{"formula": "VWC (vanadium tungsten carbide)", "sg": "Pmn21", "case": "uniaxial strain ∥ [100]: +1.6%", "xc": "DFT (PBE)", "atomic volume [Å³ per atom]": 11.9}
{"formula": "PtCoGeSi", "sg": "Pm", "case": "+3% biaxial strain parallel to (100)", "xc": "DFT (PBEsol)", "DOS near EF (about ±0.2 eV) [states/eV per atom]": 0.198, "strain-induced change in total energy [meV per atom]": 19.53, "⟨σ∥⟩ (tension positive) [GPa]": 7.644}
{"formula": "theta-Al2O3", "sg": "C2/m", "xc": "DFT (PBEsol)", "εs": 8.8, "experimental value": "Al2O3 (phase not stated): static permittivity = 10 (ceramic, 298 K)"}
{"formula": "Hf2Zr2C3N", "sg": "R-3m", "xc": "r2SCAN meta-GGA", "remark": "doubtful: it includes the strain energy of another functional's geometry", "enthalpy of formation [eV atom⁻¹]": -1.39}
{"formula": "HfTi7N8", "sg": "P2/m", "case": "-1.5% biaxial strain in the (100) plane", "xc": "DFT (PBEsol)", "atomic volume [Å³ per atom]": 9.4}
{"formula": "ordered Ge0.75Si0.25", "sg": "R3m", "case": "-2.4% biaxial strain parallel to (11-20)", "xc": "HSEsol", "calculated energy gap [eV]": 0.60}
{"formula": "ordered Hf0.75Ti0.25B", "sg": "Cmmm", "xc": "optB86b-vdW", "calculated energy gap [eV]": 0.00}
{"formula": "HfSiN2O", "sg": "Cm", "xc": "DFT-LDA", "directional harmonic mean hole mass ⟨1/mh*⟩⁻¹ [m_e]": 1.380}
{"formula": "Pd2Pt2GeSi", "sg": "P-6m2", "xc": "DFT-LDA", "enthalpy of formation [eV atom⁻¹]": -0.38}
{"formula": "ordered CdS0.25Se0.5Te0.25", "sg": "Pm", "xc": "DFT (PBEsol)", "remark": "without LO-TO splitting", "highest phonon wavenumber at q = 0 (without LO–TO splitting) [cm⁻¹]": 259}
{"formula": "Re3B (rhenium boride)", "sg": "Cmcm", "xc": "rSCAN", "calculated energy gap [eV]": 0.00, "experimental value": "band gap = 0 eV (a metal, no gap)"}
{"formula": "Fe-Pt-Ni compound Fe2PtNi", "sg": "Cmmm", "xc": "DFT (PBEsol)", "longest Fe bond length in the first coordination shell [Å]": 2.612}
{"formula": "ZrHfGeN", "sg": "R3m", "case": "+3% uniaxial strain along [0001]", "xc": "DFT (PBEsol)", "average transverse strain [%]": -1.100}
{"formula": "Mo2SSeTe2", "sg": "P3m1", "case": "-1.5% biaxial strain in the (0001) plane", "xc": "PBE+D3(BJ)", "(0001) out-of-plane strain [%]": 0.629}
{"formula": "ordered Zr0.125Ti0.875N", "sg": "C2/m", "xc": "AM05", "DOS near EF (about ±0.4 eV) [states/eV per atom]": 0.399}
{"formula": "ordered W0.5Mo0.5S2", "case": "sheet, biaxial in-plane strain ε = -1.5%", "xc": "DFT (PBE)", "calculated energy gap [eV]": 1.79}